Computed values

theta-aluminum oxide, (001) facet, 5.5 Å film; DFT (LDA) (remark: doubtful: it includes the strain energy of another functional's geometry); surface energy γ 1.69 J/m2; vs experimental value: Al2O3 (phase not stated): mean surface energy 0.905 J/m² (polycrystal)
rock-salt tin monoselenide (space group Fm-3m), (001) facet, 11.9 Å film; MS2; theoretical minimum direct band gap 0.436 eV; vs experimental value: bulk SnSe (orthorhombic layered Pmcn, Pnma): smallest direct gap 1.05 eV (300 K, polarised white-light reflection/transmission)
PtTiSe2Te2 (space group P3m1); PBE+D3(BJ); lattice parameter a 3.777 Å; lattice constant c 22.16 Å
Gd3LaO6 (space group Pm), As_{O} (site 1 of 6), 1 in 18; DFT-PBE; lattice parameter a 6.262 Å; unit-cell parameter b 3.787 Å; lattice constant c 6.729 Å; ⟨d_NN⟩ (dopant site, 12-fold coordination) 3.043 Å; relative change in volume per atom 6.267 %
ordered Hf0.25Zr0.75N (space group Pm-3m), H_{i}[0], 32-atom cell, from the pure elements; DFT-PBEsol; E_f 1.34 eV
BSbO4 (space group I41/amd), Mo_{Sb}, 25% Mo; B3LYP (remark: doubtful); theoretical widest band gap in the vicinity of the Fermi level 1.935 eV
ZrSiTe (space group P4/nmm), neutral Si vacancy, 24-atom cell; DFT-PBEsol; theoretical HOMO-LUMO gap 0.000 eV
Al2InN3 (space group P3m1), Va_{N}[0] (site 1 of 6), 36-atom cell; DFT-r2SCAN (remark: doubtful); total spin moment m_s of the cell 0.125 μB; largest on-site spin moment 0.020 μB
AlGa2ScN4 (space group P-42m), Ga_{i}[0], 32-atom cell; DFT (LDA); total spin moment m_s of the cell 0.927 μB; largest on-site spin moment 0.151 μB
rock-salt lead(II) telluride (space group Fm-3m), (110) facet, 18.2 Å film; DFT (LDA) (remark: doubtful: it includes the strain energy of another functional's geometry); surface energy γ 0.44 J/m2
NiFe4 (space group Fmmm), (010) facet, 3.9 Å film; DFT-PBEsol; near-Fermi-level density of states (DOS, window half-width ≈ 0.2 eV) 1.211 states/eV per atom; spin polarization near E_F -59.13 %; largest on-site spin moment 2.674 μB
Pt3SnS2Se6 (space group P3m1), Va_{Se}[0] (site 5 of 6), 36-atom cell, from the pure elements; optB88-vdW (remark: doubtful: it includes the strain energy of another functional's geometry); E_f 1.76 eV
ordered Ga0.2Al0.8As (space group Cm), Pb_{Al} (site 4 of 4), 1 in 20; DFT-HSE06; theoretical widest band gap in the vicinity of the Fermi level 1.260 eV; theoretical HOMO-LUMO gap 0.373 eV; total spin moment m_s of the cell 1 μB; largest on-site spin moment 0.091 μB
wolframite-type magnesium tungsten oxide (space group P2/c), (001) facet, 9.9 Å film; DFT-PBEsol; conduction band minimum below the vacuum level 4.02 eV
MnP-type tungsten phosphide, (100) facet, 14.2 Å film; DFT-PBE; WF 4.95 eV
iron tetraboride (space group Pnnm), (010) facet, 10.5 Å film; DFT-PBEsol (remark: doubtful); average nearest-neighbor distance ⟨d_NN⟩ 1.739 Å; slab thickness between the outermost nuclei 9.936 Å; minimum atomic pair distance r_min 1.630 Å
PdHf2 (space group I4/mmm), (100) facet, 6.5 Å film; BLYP (remark: doubtful: it includes the strain energy of another functional's geometry); surface energy γ 1.58 J/m2
epsilon-FeSi-type nickel monosilicide, Ge_{Si}, 6.25% Ge; DFT-PBE; near-Fermi-level density of states (DOS, window half-width ≈ 0.4 eV) 0.367 states/eV per atom
In4AlGa3Se4Te4, sheet; DFT-PBE (remark: doubtful); ionization energy 5.04 eV
ordered GaTe0.5S0.5 (space group R3m), freestanding sheet, 2 layers; r2SCAN+D3(BJ); electron effective mass m* 0.21 m_0
δ-Al3Ni2, (10-10) facet, 3.5 Å film; DFT-PBEsol; near-Fermi-level density of states (DOS, window half-width ≈ 0.2 eV) 0.695 states/eV per atom
CuSrBaO2Br (space group R3m), Na_{Ba}, 1 in 4; DFT (LDA) (remark: doubtful); total spin moment m_s of the cell 0.000 μB; largest on-site spin moment 0.000 μB
ilmenite-type manganese metagermanate (space group R-3), In_{Ge}, 1 in 8; DFT-PBEsol; total spin moment m_s of the cell 1 μB; largest on-site spin moment 4.275 μB
r-Al2Ti; SCAN; near-Fermi-level density of states (DOS, window half-width ≈ 0.4 eV) 0.413 states/eV per atom